Compound & Symmetry & System & Functional & Remark & Result & lab value \\
\hline
RbBiS₂ & R3m & - & DFT (r2SCAN) & - & c33 75.11 GPa; c44 21.48 GPa; Poisson's ratio (Hill) 0.269; aggregate compressional wave velocity VP 3.710 km s⁻¹; S-wave velocity of the polycrystalline material 2.084 km s⁻¹; Debye temperature from elastic constants 224.8 K & - \\
CO2 & I-42d & - & GAM & - & c33 326.9 GPa; c44 178.9 GPa; Poisson's ratio (Hill) 0.161; aggregate compressional wave velocity VP 10.29 km s⁻¹; S-wave velocity of the polycrystalline material 6.538 km s⁻¹; Debye temperature from elastic constants 1083 K & CO2 (Pa-3): Poisson's ratio = 0.26 (80 K), longitudinal speed of sound = 2.9 km/s (80 K, sound velocity measurement by Yamashita and Kato), transverse speed of sound = 1.65 km/s (80 K, sound velocity measurement by Yamashita and Kato); CO2 (solid, Pa-3): Debye temperature = 140 K (calorimetric, from low-temperature heat capacity) \\
TaNbInB & P3̄m1 & on the lattice of TaNbInC & DFT (r2SCAN) & - & c33 323.8 GPa; c44 129.5 GPa; Poisson's ratio (Hill) 0.257; aggregate compressional wave velocity VP 5.718 km s⁻¹; S-wave velocity of the polycrystalline material 3.272 km s⁻¹; Debye temperature from elastic constants 432.5 K & - \\
Fe2NiPb & P4/mmm & - & DFT (r2SCAN) & - & c33 196.5 GPa; c44 41.22 GPa; maximum spin magnetic moment on a single atom 2.923 μB & - \\
Ta5Mn4Co & P4/mmm & - & DFT (PBEsol) & - & c33 422.0 GPa; c44 82.05 GPa; Poisson's ratio (Hill) 0.322; aggregate compressional wave velocity VP 5.226 km s⁻¹; S-wave velocity of the polycrystalline material 2.681 km s⁻¹; Debye temperature from elastic constants 371.9 K & - \\
LaTlSeTe & P6̄m2 & on the lattice of YTlSeTe & DFT (r2SCAN) & - & c33 80.91 GPa; c44 28.47 GPa; Poisson's ratio (Hill) 0.312; aggregate compressional wave velocity VP 3.310 km s⁻¹; S-wave velocity of the polycrystalline material 1.730 km s⁻¹; Debye temperature from elastic constants 181.6 K & - \\
CrMoPt₆ & P6̄m2 & - & DFT (r2SCAN) & - & c33 379.5 GPa; c44 59.97 GPa; maximum spin magnetic moment on a single atom 3.357 μB; Poisson's ratio (Hill) 0.351; aggregate compressional wave velocity VP 4.537 km s⁻¹; S-wave velocity of the polycrystalline material 2.175 km s⁻¹ & - \\
V₂CrMn₃ & R3̄m & - & DFT (r2SCAN) & - & c33 402.9 GPa; c44 64.21 GPa; Poisson's ratio (Hill) 0.373; aggregate compressional wave velocity VP 6.909 km s⁻¹; S-wave velocity of the polycrystalline material 3.113 km s⁻¹; Debye temperature from elastic constants 460.0 K & - \\
ScHfSb & P4/nmm & - & DFT (PBEsol) & - & c33 182.7 GPa; c44 36.20 GPa; Poisson's ratio (Hill) 0.323; aggregate compressional wave velocity VP 4.140 km s⁻¹; S-wave velocity of the polycrystalline material 2.118 km s⁻¹; Debye temperature from elastic constants 251.5 K & - \\
Cs₂InBr₅ & P4/mmm & - & DFT (PBEsol) & - & c33 40.28 GPa; c44 3.31 GPa; Poisson's ratio (Hill) 0.297; aggregate compressional wave velocity VP 2.077 km s⁻¹; S-wave velocity of the polycrystalline material 1.115 km s⁻¹; Debye temperature from elastic constants 108.6 K & - \\
La₂CoPtC & P4/mmm & - & hybrid DFT (HSE06) & - & c33 319.6 GPa; c44 13.96 GPa; Poisson's ratio (Hill) 0.347; aggregate compressional wave velocity VP 4.222 km s⁻¹; S-wave velocity of the polycrystalline material 2.045 km s⁻¹; Debye temperature from elastic constants 251.7 K & - \\
LiTaO₂ & P6₃/mmc & - & DFT (PBEsol) & - & c33 257.7 GPa; c44 65.61 GPa; Poisson's ratio (Hill) 0.227; aggregate compressional wave velocity VP 5.811 km s⁻¹; S-wave velocity of the polycrystalline material 3.453 km s⁻¹; Debye temperature from elastic constants 538.8 K & - \\
SrLi₂Au₂Al₂ & R3̄m & on the lattice of SrMg2Au2Al2 & DFT (PBEsol) & - & c33 25.22 GPa; c44 5.39 GPa; Poisson's ratio (Hill) 0.353; aggregate compressional wave velocity VP 2.780 km s⁻¹; S-wave velocity of the polycrystalline material 1.323 km s⁻¹; Debye temperature from elastic constants 158.1 K & - \\
BaLaTi₂C₅ & P4/mmm & - & DFT (PBEsol) & - & c33 145.5 GPa; c44 56.18 GPa; Poisson's ratio (Hill) 0.307; aggregate compressional wave velocity VP 6.152 km s⁻¹; S-wave velocity of the polycrystalline material 3.247 km s⁻¹; Debye temperature from elastic constants 435.4 K & - \\
AuGaS₂ & P4₂/m & on the lattice of AuAlS2 & DFT (PBEsol) & doubtful: it relaxed to a cell whose proportions differ from the given one's by over 8% & c33 72.07 GPa; c44 6.17 GPa; Poisson's ratio (Hill) 0.283; aggregate compressional wave velocity VP 2.138 km s⁻¹; S-wave velocity of the polycrystalline material 1.176 km s⁻¹; Debye temperature from elastic constants 133.4 K & - \\
Ba₅Sb₂OTe & P4/mmm & - & DFT (r2SCAN) & - & c33 61.47 GPa; c44 15.67 GPa; Poisson's ratio (Hill) 0.257; aggregate compressional wave velocity VP 3.465 km s⁻¹; S-wave velocity of the polycrystalline material 1.982 km s⁻¹; Debye temperature from elastic constants 193.7 K & - \\
SnO2 & I-42d & - & Hartree-Fock & - & c33 32.89 GPa; c44 9.45 GPa; Poisson's ratio (Hill) 0.209; aggregate compressional wave velocity VP 3.135 km s⁻¹; S-wave velocity of the polycrystalline material 1.902 km s⁻¹; Debye temperature from elastic constants 212.3 K & SnO2 (P42/mnm): Poisson's ratio = 0.29 (single crystal, Voigt-Reuss-Hill average of ultrasonic elastic constants), Debye temperature = 570 K; SnO2 (cassiterite, P42/mnm): longitudinal speed of sound = 6.95 km/s; SnO2 (rutile, P42/mnm): transverse speed of sound = 3.75 km/s (polycrystal) \\
Nb₆Sn₂As & P6̄2m & - & DFT (PBEsol) & - & c33 236.0 GPa; c44 67.80 GPa; Poisson's ratio (Hill) 0.335; aggregate compressional wave velocity VP 5.362 km s⁻¹; S-wave velocity of the polycrystalline material 2.669 km s⁻¹; Debye temperature from elastic constants 339.0 K & - \\
W4AlGeC2 & P-6m2 & - & HSEsol & - & c33 410.1 GPa; c44 119.9 GPa; Poisson's ratio (Hill) 0.302; aggregate compressional wave velocity VP 5.322 km s⁻¹; S-wave velocity of the polycrystalline material 2.835 km s⁻¹; Debye temperature from elastic constants 401.1 K & - \\
Nb3Mo3PbGe & R3 & - & DFT (r2SCAN) & - & c33 313.2 GPa; c44 109.9 GPa; Poisson's ratio (Hill) 0.293; aggregate compressional wave velocity VP 5.686 km s⁻¹; S-wave velocity of the polycrystalline material 3.074 km s⁻¹; Debye temperature from elastic constants 397.2 K & - \\
AuCu4 & I4/mmm & - & DFT (PBEsol) & - & c33 174.5 GPa; c44 81.30 GPa; Poisson's ratio (Hill) 0.364; aggregate compressional wave velocity VP 4.431 km s⁻¹; S-wave velocity of the polycrystalline material 2.049 km s⁻¹; Debye temperature from elastic constants 295.6 K & - \\
TlGaF₆ & R3̄ & - & vdW-DF-cx & - & c33 74.21 GPa; c44 39.94 GPa; Poisson's ratio (Hill) 0.260; aggregate compressional wave velocity VP 3.512 km s⁻¹; S-wave velocity of the polycrystalline material 2.001 km s⁻¹; Debye temperature from elastic constants 278.6 K & - \\
Ni₂CuIn & P4/mmm & - & DFT (r2SCAN) & - & c33 206.3 GPa; c44 104.9 GPa; Poisson's ratio (Hill) 0.315; aggregate compressional wave velocity VP 5.160 km s⁻¹; S-wave velocity of the polycrystalline material 2.683 km s⁻¹; Debye temperature from elastic constants 380.6 K & - \\
PoSbBr & P3m1 & - & vdW-DF-cx & - & c33 49.15 GPa; c44 24.29 GPa; Poisson's ratio (Hill) 0.282 & - \\